## (30-32)-oriented ScPtCd surface [P-62m, No. 189]
DFT (r2SCAN) results
E_vac − EF: 3.82 eV

## bcc Co
DFT (r2SCAN) results
cell volume per atom: 11.0 Å^3/atom
experiment: Co (Fm-3m): volume = 11.13 Å³/atom (diffraction)

## InGaS3 [Cmc21]
r2SCAN+rVV10 results
surface sulfur vacancy formation energy: 2.50 eV

## (10-1)-oriented Zr2TaC2 surface [C2/c, No. 15]
RPBE results
CO adsorption energy (RPBE): -3.27 eV

## (012)-oriented Pd7Se2 surface [P21/c, No. 14]
DFT (r2SCAN) results
surface energy σ: 0.95 J m-2

## Gd2BiI2 [P-3m1]
r2SCAN+rVV10 results
cell volume per atom: 36.0 Å^3/atom

## La2Ni7 [R-3m]
DFT (r2SCAN) results
shear modulus G: 48 GPa
Young's modulus of elasticity: 128 GPa

## ZnInAlO4 [Cmcm, No. 63], neutral V_O defect
DFT (r2SCAN) results
change in total cell magnetization due to one vacancy: 0.00 μB